Computed values

## AlB2-type tantalum diboride, P dopant on a B site (P(B)), 25% P-doped, under +0.75% (0001) epitaxial strain
DFT-PBE results
density of states within about 0.4 eV of the Fermi level: 0.335 states/eV per atom

## ferroelectric LN
PET-MAD-S 1.6+D3(BJ) (machine-learned potential) results
volume: 10 Å³ per atom
experiment: volume = 10.62 Å³/atom (diffraction)

## tantalum metal (Im-3m)
DFT-PBEsol results
density of states within about 0.4 eV of the Fermi level: 1.273 states/eV per atom
Drude plasma energy (mean over directions): 9.104 eV
resistivity times mean free path, ρλ (mean over directions): 4.129 10⁻¹⁶ Ω m²
experiment: plasma energy = 6.2 eV

## KNa3 (Fm-3m)
DFT-PBEsol results
density of states within about 0.4 eV of the Fermi level: 0.521 states/eV per atom
shear modulus (Hill average): 2.22 GPa
Young's modulus (Hill average): 5.97 GPa
Poisson's ratio (Hill average): 0.347

## L10 NiZn
DFT-PBE results
density of states within about 0.2 eV of the Fermi level: 0.312 states/eV per atom

## LiAsSe2 (Cc), (010) surface, 13.5 Å film
DFT-PBE results
remark: doubtful: it includes the strain energy of another functional's geometry
surface energy: 0.1 J/m²

## Ge2Sb2Te5 (Cm), neutral Sb-on-Te antisite (site 2 of 5), 36-atom cell
DFT-r2SCAN results
computed gap between filled and empty levels: 0.000 eV

## platinum ditelluride, (10-10) slab, approx. thickness 14 Å, S instead of the outermost Te
optB88-vdW results
remark: doubtful
density of states within about 0.2 eV of the Fermi level: 0.489 states/eV per atom

## GaAlP2 (P-4m2), neutral Al on the Ga site (Al(Ga)), supercell of 32 atoms
DFT-PBE results
mean outward shift of the defect site's first shell of neighbours: -0.005 Å
largest shift of a host atom: 0.005 Å

## Pd2GeSi (P21/m)
DFT-PBE results
shortest distance between two atoms: 2.449 Å

## B6P5N (P31m)
DFT-PBEsol results
remark: doubtful: it includes the strain energy of another functional's geometry
energy of mixing from BN and BP in the P63mc structure: 165.6 meV/atom

## Ga4TeSe3 (P2/m), sheet, 2 layers
PBE+D3(BJ) results
ionization potential: 5.4 eV

## Fe3Co3O8 (R-3m), neutral Co vacancy (6-fold site), 28-atom cell
DFT-PBEsol results
density of states within about 0.4 eV of the Fermi level: 0.752 states/eV per atom
spin polarisation near the Fermi level: -70.93 %
net spin moment of the cell: 21 μB
largest spin moment on one atom: 2.303 μB

## Co2PtAl (Pmmm), (1 1 0)-oriented surface, 4.3 Å thin film
DFT-PBEsol results
work function: 5.0 eV

## CoPtGeSi (Pmc21), (010) surface, 18.1 Å film
DFT (LDA) results
work function: 5.0 eV

## PbPSe3 (P21/c), S dopant on a Se site (S(Se)) (site 1 of 3), 1/24 substitution
HSE06@PBE results
computed widest gap near the Fermi level: 2.372 eV
computed gap between filled and empty levels: 2.372 eV
experiment: undoped PbPSe3 (monoclinic, P21/c): band gap = 1.88 eV (indirect)

## clinopyroxene MgGeO3 (C2/c)
rigid-ion Morse (force field) results
volume: 12 Å³ per atom
experiment: volume = 10.88 Å³/atom (293 K, diffraction)

## TiVSi4 (P2/c)
DFT-PBE results
volume: 13 Å³ per atom

## GeSn2N4 (I-42d)
DFT-PBE results
mean electron mass: 0.10 electron masses

## HfZrS2Te2 (Pm), two-dimensional crystal, 1L
PBE+D3(BJ) results
cleavage energy: 0.4 J/m²

## Sc2Al (P63/mmc), (11-20)-oriented surface, 12.2 Å thin film
DFT-PBE results
surface energy: 1.3 J/m²

## AuBe (P213), (001) surface, 7.0 Å film
r2SCAN+D3(BJ)-ATM results
density of states within about 0.2 eV of the Fermi level: 0.285 states/eV per atom

## silicon dioxide (C2), H dopant on an O site (H(O)) (site 3 of 5), 1/16 substitution
DFT-PBEsol results
remark: doubtful
largest spin moment on one atom: 0.278 μB

## BiSbTe3 (R3m), two-dimensional crystal, 2 ML
DFT-HSE06 results
remark: doubtful
ionization potential: 5.1 eV

## Sb2STe2 (R3m)
MACE-MPA-0+D3(BJ) (machine-learned potential) results
lowest optical phonon at the zone centre (negative if imaginary): 59.64 cm⁻¹

## Cu2Ag2SO (Cmm2)
PBE+U results
remark: doubtful: the cell and its end members may not have kept one structure
energy of mixing from Ag4SO and Cu4SO in the P-43m structure: -11.06 meV/atom

## γ-silicon nitride (Fd-3m)
DFT-PBE results
density: 3.943 g/cm³
mean distance to the nearest neighbour: 1.817 Å
lattice constant a: 7.789 Å
mean distance from Si to its 4 nearest neighbours: 1.856 Å
experiment: density = 3.93 g/cm³ (γ, structural data), a = 7.738 Å (spinel-type high-pressure modification)

## GaAlNAs (P3m1), (11-20) surface, 5.3 Å film
DFT-PBEsol results
electron affinity: 4.2 eV

## Ta2PdS6 (C2/m)
rev-vdW-DF2 results
volume: 19 Å³ per atom
experiment: volume = 19.25 Å³/atom (diffraction)

## Cu2In2STe3 (C2)
DFT-PBE results
energy of formation: -0.3 eV per atom

## K2AgSb (Cmcm)
DFT-PBE results
energy of formation: -0.4 eV per atom

## trigonal barium disilicide, (11-20)-oriented surface, 6.1 Å thin film
DFT-PBE results
work function: 3.1 eV